First-principles data

| Crystal | Space group | experiment | Theory | Volume [A^3/atom] |
|---|---|---|---|---|
| Rb$_{2}$GaPu$_{3}$O$_{12}$ | C2/m | - | r2SCAN | 16.9 |
| BaCrN3 | Cmcm | - | r2SCAN | 15.2 |
| YSeS | P2$_{1}$/c | - | r2SCAN | 21.6 |
| Hf$_{8}$Pd$_{3}$In | P4/mmm | - | r2SCAN | 20.0 |
| C$_{12}$H$_{17}$N$_{4}$O$_{6}$P | Pmn2$_{1}$ | - | r²SCAN+rVV10 | 8.9 |
| Y$_{4}$Rh$_{3}$Si | Pmm2 | - | r2SCAN | 21.5 |
| Cs$_{4}$PdAs$_{2}$S$_{8}$ | P-1 | - | r²SCAN+rVV10 | 30.9 |
| Ni4PdPt3 | P4/mmm | - | r2SCAN | 13.1 |
| Ba$_{2}$Mn$_{2}$S$_{5}$ | P4/mmm | - | r2SCAN | 24.1 |
| FeCuZn3 | P21/m | - | r2SCAN | 12.9 |
| TlCaLaBr$_{6}$ | P-31c | - | r²SCAN+rVV10 | 37.3 |
| RaB$_{12}$H$_{12}$ | P31c | - | r2SCAN | 11.5 |
| HfTa$_{5}$B$_{4}$ | P4/m | - | r2SCAN | 12.8 |
| FrCeAuS$_{3}$ | Cmcm | - | r²SCAN+rVV10 | 27.9 |
| Hf4AuSiC2 | P-6m2 | - | r2SCAN | 15.9 |
| Y$_{3}$ZnC | Pnma | - | r2SCAN | 22.7 |
| K$_{2}$NaVI$_{6}$ | R-3 | - | r²SCAN+U+rVV10 | 37.9 |
| SrAg4Br8 | R-3m | - | r²SCAN+rVV10 | 29.8 |
| NaTlTcBr6 | P-31c | - | r²SCAN+rVV10 | 32.4 |
| C$_{8}$H$_{6}$BrN$_{3}$O$_{2}$ | P-1 | volume = 11.27 Å³/atom (298 K, diffraction) | r²SCAN+rVV10 | 10.5 |
| Mg2CdWN4 | Pmn21 | - | r2SCAN | 13.6 |
| Ta$_{5}$VFe$_{4}$ | P4/mmm | - | r2SCAN | 14.6 |
| TiCuGe | I4/mmm | - | r2SCAN | 14.4 |
| C20H20AgF6N4P | I-4 | - | r²SCAN+rVV10 | 10.1 |